Q: What does PBEsol give for MnWO4 in Cmmm?
A: The V/N is 10.7 Å3/atom.
When MnWO4 (P2/c) is measured, the volume is 11.53 Å³/atom (diffraction).

Q: What does WC give for Ga2FeSi in P63/mmc?
A: The V/N is 13.6 Å3/atom.

Task: estimate the PBEsol result for Sr2CN2F2 in P-3m1 (uniaxially strained by +1% along [1-100]).
Answer: V/N 16.6 Å3/atom

Task: estimate the PET-OMat-S (machine-learned potential) result for Mg2NBr in R3m.
Answer: V/N 16.0 Å3/atom